Al3AsBi4In2 [R3m] / DFT (PBEsol) / V/N: 32 Å³/atom
MgTe3Zn2 [Imm2] / AM05 / V/N: 30 Å³/atom
GeHf2 [I4/mcm], +1.5% uniaxial deformation along [100] / MS0 / V/N: 19 Å³/atom
anticotunnite Li2O, +1.2% equibiaxial strain in (001) / DFT (r2SCAN) / V/N: 8 Å³/atom; vs experiment: unstrained Li2O (Fm-3m): volume 8.19 Å³/atom (diffraction)